First-principles data

Crystal	Space group	Method	Remark	Result	expt.
La₂IrI₂	P3̄m1	vdW-DF-cx	-	net moment 0.00 μB per atom	-
La₂Cr₂O₅N	P1	r2SCAN+rVV10	-	largest atomic moment 2.28 μB; magnetisation 0.20 T; lead of parallel spins over the best other order -54 meV per magnetic atom	-
kiddcreekite (Cu₆SnWS₈)	-	r2SCAN	-	density 4.95 g/cm³; cohesive energy 4.13 eV/atom	density = 4.88 g/cm³ (kiddcreekite)
ordered Cs₀.₂₅Li₀.₇₅N₃	C2	r2SCAN	without LO-TO splitting	top optical phonon 2251 cm⁻¹	-
KCoF3	P4/mmm	PBE	-	volume 13.8 Å³ per atom	KCoF3 (Pm-3m): volume = 13.49 Å³/atom (diffraction)
alpha-CsCl	-	r2SCAN	-	density 3.94 g/cm³; cohesive energy 3.24 eV/atom	density = 3.988 g/cm³ (CsCl structure, 298 K, X-ray density, X-ray diffraction), cohesive energy = 649 kJ/mol (enthalpy of atomization)
NiOs₂O₆	P3̄1c	r2SCAN	-	density 9.72 g/cm³; energy above competing phases 22 meV/atom; cohesive energy 5.36 eV/atom	-
LiYCu2P2	P-3m1	r2SCAN	-	shear modulus 62 GPa; Young's modulus 152 GPa	-
ε-Lu₂S₃	-	HSE06	-	calculated least direct gap 3.85 eV	-
Cs3AgS2	R-3c	r2SCAN	-	electronic permittivity 3.46	-
CaNiC₂	Amm2	r2SCAN	-	energy of formation -0.26 eV per atom	-
K₂TlYO₄	P2/m	r2SCAN	the crystal is unstable	energy to give off O2 2.40 eV per molecule	-